Simulation summary

r2SCAN meta-GGA predicts that LaNiNH2 (P4/mmm) has a shear modulus of elasticity of 92 GPa and an elastic modulus of 225 GPa.

DFT (PBEsol) gives Mo4Pd3Au (P4mm) a crystallographic density D_x of 12.37 g/cm^3, a signed distance to the hull of all other phases (positive above) of 60 meV per atom and a density of states at the Fermi energy of 0.61 per eV per atom.

r2SCAN+rVV10 gives beta-silicon carbide a ΔE_f of -0.3 eV/atom. When it is measured, the formation enthalpy is -66.9 kJ/mol (cubic, 298 K).

r2SCAN+rVV10 gives Zn2SbN3 (Cc) a magnetic moment per atom of 0.0 Bohr magnetons per atom.

r2SCAN+rVV10 gives CsPt3In4Ga2 (P3m1) a magnetic moment per atom of 0.0 Bohr magnetons per atom.

r2SCAN meta-GGA predicts that magnesium sesquicarbide (C2/m) has an ε_elec from r2SCAN of 6.48.

r2SCAN+rVV10 predicts that LiBa2ScSi2 (Ibam) has a crystallographic density D_x of 3.73 g/cm^3, a cohesive energy E_c of 3.88 eV/atom and a density of states at the Fermi energy of 0.03 per eV per atom.

r2SCAN meta-GGA predicts that Li5NbO5 (110) (C2/m) has a surface energy γ of 0.7 J/m^2.

DFT-LDA predicts that KCa2Y2ZrSb2Te2Br (P4/nmm) has a shear modulus of elasticity of 26 GPa and an elastic modulus of 66 GPa.

RPBE predicts that the (10-10) surface of ScHfTi2N4 (P63mc) has an adsorption energy of atomic hydrogen at the GGA-RPBE level of -0.77 eV.

r2SCAN+rVV10 predicts that HgCd5Te6 (P31m) has a shear modulus of elasticity of 13 GPa and an elastic modulus of 36 GPa.

r2SCAN meta-GGA predicts that La3Mg2Ag4As6 (P31m) has an atomic volume of 24 Å^3/atom.

r2SCAN meta-GGA predicts that TaNb2Bi (P4/nmm) has an atomic volume of 22 Å^3/atom.

r2SCAN+rVV10 gives Sc2ZrC2 (R-3m) a ΔE_f of -0.8 eV/atom.

r2SCAN meta-GGA predicts that V3Ni9Cu3Zn (P2_1/m) has a ΔE_f of -0.2 eV/atom.

r2SCAN+U predicts that MnTi6SnO16 (Cmm2) has a computed VBM–CBM gap of 1.4 eV.

r2SCAN+rVV10 gives KBiSe2 (C2/c) a crystallographic density D_x of 5.22 g/cm^3, a signed distance to the hull of all other phases (positive above) of 63 meV per atom and a cohesive energy E_c of 3.08 eV/atom.

r2SCAN meta-GGA predicts that Ir3InN (Pm-3m) has a magnetic moment per atom of 0.0 Bohr magnetons per atom.

r2SCAN meta-GGA gives Ba2CrS4 (Pnma) (remark: the magnetic order is undecided) a maximum local magnetic moment of 1.76 μ_B, a net magnetization of 0.12 T and an energy gain of the FM state over the most stable alternative spin configuration of 0.0 meV per magnetic atom.

r2SCAN+U predicts that calcium ferrate(VI) (I4_1/amd) has a bulk modulus B of 76 GPa.

r2SCAN meta-GGA gives Sr3Ru2O9 (01-12) (R-3m) a surface energy γ of 0.7 J/m^2.

r2SCAN meta-GGA gives the (101) surface of Pt2Si (I4/mmm) a workfunction of 5.0 eV. In experiments on Pt2Si (I4/mmm), the work function is 5.6 eV.

r2SCAN meta-GGA predicts that GeSBrCl (001) (Pna2_1) has a surface energy γ of 0.0 J/m^2.

r2SCAN meta-GGA gives Y6MoSb2 (P-62m) a shear modulus of elasticity of 38 GPa and an elastic modulus of 94 GPa.

r2SCAN meta-GGA gives lanthanum tantalate (010) (Pbca) a surface energy γ of 1.0 J/m^2.

r2SCAN meta-GGA predicts that LuScP2 (P4/mmm) has a ΔE_f of -1.7 eV/atom.

r2SCAN+U predicts that CuNi4O5 (I4/m) has a bulk modulus B of 201 GPa.

r2SCAN meta-GGA gives ZnWN2 (R3m) an atomic volume of 10 Å^3/atom.

r2SCAN meta-GGA predicts that TaW2C3 (P6_3/mmc) has a magnetic moment per atom of 0.0 Bohr magnetons per atom.

r2SCAN meta-GGA predicts that HfMnPb (P4/nmm) has a magnetic moment per atom of 0.0 Bohr magnetons per atom.

HSE06 hybrid DFT gives Sc2In4O9 (P-3c1) a computed E_g^dir of 4.14 eV and a computed E_gap with SO coupling of 4.01 eV.

r2SCAN meta-GGA predicts that baddeleyite titanium dioxide has an atomic volume of 10 Å^3/atom. Experimentally, it has a volume of 8.68 Å³/atom (diffraction).